{"formula": "CdSe", "sg": "P3121", "xc": "HISS", "remark": "doubtful; without LO-TO splitting", "top optical phonon [cm⁻¹]": 201}
{"formula": "Li₂HfZn₃", "sg": "P4/mmm", "xc": "PBEsol", "remark": "without LO-TO splitting", "top optical phonon [cm⁻¹]": 372}
{"formula": "Zr2HgI2Br2", "sg": "C2/m", "xc": "PBEsol", "remark": "without LO-TO splitting", "top optical phonon [cm⁻¹]": 248}
{"formula": "Ba₂CdTe₂F₂", "sg": "P-4m2", "xc": "HSE06", "remark": "without LO-TO splitting", "top optical phonon [cm⁻¹]": 251}
{"formula": "BaSrHfS₄", "sg": "P2₁/m", "xc": "PBEsol", "remark": "without LO-TO splitting", "top optical phonon [cm⁻¹]": 403}
{"formula": "SbAsO₄", "sg": "I4₁md", "xc": "PBEsol", "remark": "without LO-TO splitting", "top optical phonon [cm⁻¹]": 709}
{"formula": "K₂Li₄BiSb", "sg": "Pmm2", "xc": "MACE-MPA-0 (machine-learned potential)", "remark": "without LO-TO splitting", "top optical phonon [cm⁻¹]": 375}
{"formula": "rock-salt InP", "sg": "Fm-3m", "case": "-2.25% uniaxial strain along [111], other dimensions held", "xc": "PET-OMat-S (machine-learned potential)", "remark": "without LO-TO splitting", "top optical phonon [cm⁻¹]": 150, "experiment": "unstrained InP (zincblende, F-43m): highest zone-centre phonon = 308.2 cm⁻¹ (4.2 K, quoted from earlier work)"}
{"formula": "LaIn", "sg": "Cmcm", "xc": "r2SCAN", "remark": "without LO-TO splitting", "top optical phonon [cm⁻¹]": 144}
{"formula": "Hf₂PdSi₂", "sg": "Immm", "case": "pressurized to 4.5 GPa", "xc": "PBEsol", "remark": "without LO-TO splitting", "top optical phonon [cm⁻¹]": 485}
{"formula": "CdI2-type hafnium diselenide", "case": "uniaxial ε_[11-20] = -2.4%, ε⊥ = 0", "xc": "r2SCAN+D3(BJ)", "remark": "without LO-TO splitting", "top optical phonon [cm⁻¹]": 229}
{"formula": "potassium tellurite", "sg": "Cc", "xc": "MACE-MPA-0 (machine-learned potential)", "remark": "without LO-TO splitting", "top optical phonon [cm⁻¹]": 677}
{"formula": "Ba₂AuIn₃", "sg": "Cm", "case": "pressurized to 4 GPa", "xc": "PET-OMat-S (machine-learned potential)", "remark": "without LO-TO splitting", "top optical phonon [cm⁻¹]": 148}
{"formula": "Rh₃Ru", "sg": "Pm-3m", "case": "using the Rh₃Co cell parameters", "xc": "PET-OMat-S (machine-learned potential)", "remark": "without LO-TO splitting", "top optical phonon [cm⁻¹]": 229}
{"formula": "tetragonal platinum monosulfide", "case": "under biaxial strain of -0.8% in the (110) plane", "xc": "GFN1-xTB (tight binding)", "remark": "doubtful: it relaxed to a cell whose proportions differ from the given one's by over 8%; without LO-TO splitting", "top optical phonon [cm⁻¹]": 376}
{"formula": "Sr₂CaPbTe₄", "sg": "P2/m", "xc": "BEEF-vdW", "remark": "without LO-TO splitting", "top optical phonon [cm⁻¹]": 168}